DFT results

## MoSeS in Pnma, orthorhombic
harmonic phonons in HSE06+D3 (as a correction to r²SCAN+rVV10's) results
remark: relaxed again to a volume 9% smaller than its try's
lowest zone-center optical phonon frequency (HSE06, imaginary shown as negative): 37 1/cm
highest zone-centre mode wavenumber from HSE06 neglecting LO/TO splitting: 467 1/cm
minimum phonon frequency over cell-doubling q-points from HSE06 (negative values denote imaginary frequencies): 25 1/cm
frequency of the most unstable phonon mode in HSE06 (negative, or 0 if all modes are stable): 0 1/cm
HSE06 maximum phonon frequency ω_max: 467 1/cm
⟨ωph⟩ (HSE06): 267 1/cm
lab value: MoSeS (P3m1): highest zone-centre phonon 442 cm⁻¹ (film, 1 layer, 10 K, Raman)